DFT results

r²SCAN gives La3CuGeS7 [P6_3, hexagonal] a volume of 22.9 Å³ per atom. In the lab, La3CuGeS7 (P63) shows a volume of 22.41 Å³/atom (296 K, diffraction).